DFT results

Calculations on monoclinic Rb3InH6 (P2_1/c, monoclinic) with r²SCAN yield a volume per atom of 19.3 Å³ per atom.
With HSE06 with spin-orbit coupling, we obtain for cubic KBaHgBi (F-43m, cubic) a ΔE_valley (VBM, HSE06) of 0.000 meV and a direct–fundamental bandgap difference ΔEg in HSE06 with SOC of 0.00 eV.
With r²SCAN, we obtain for cubic HgRh2O4 (Fd-3m, cubic) a volume per atom of 12.4 Å³ per atom.
With GGA-PBE, we obtain for L21 Ni2FeSn a calculated band gap Eg of 0.00 eV.
Calculations on orthorhombic NaBeP (Pnma, orthorhombic) with HSE yield a calculated band gap Eg of 2.22 eV.
With GGA-PBE, we obtain for tetragonal Mo5CoB4 (P4/m, tetragonal) an enthalpy of formation of -0.40 eV atom⁻¹.
With r²SCAN+rVV10, we obtain for Mg(OH)2 (Cmc21) a calculated difference between the minimum direct gap and the fundamental band gap of the freestanding monolayer of 0.00 eV, a depth of the highest occupied state below the vacuum level in an isolated layer of 5.49 eV, a vacuum level offset ΔE_vac between the two sides of an isolated layer of 0.00 eV, a calculated ΔEg (free-standing 1L − bulk) of -0.70 eV and a 2D magnetization M2D of a freestanding layer of 0 μB per nm².
Calculations on ZrPtSi (Pnma) (compare: mixture) with GGA-PBEsol yield a volume calculated with the PBEsol functional of 16.06 Å³ per atom and a PBEsol formation enthalpy ΔHf at 0 K of -1.241 eV atom⁻¹. As measured, it has a volume of 16.17 Å³/atom (295 K, diffraction).
Calculations on hexagonal SbBr3Cl2 (P6_3/mmc, hexagonal) with HSE yield a calculated band gap Eg of 2.08 eV.
Calculations on CsAuCl2 (Pa-3) with r²SCAN yield a bulk modulus B of 8 GPa.
Calculations on InOOH-type ScO(OH) with HSE yield a volume per atom of 9.5 Å³ per atom.
With r²SCAN+D4, we obtain for rhombohedral RhTe6Br3 (R-3c, rhombohedral) an enthalpy of formation of -0.35 eV atom⁻¹.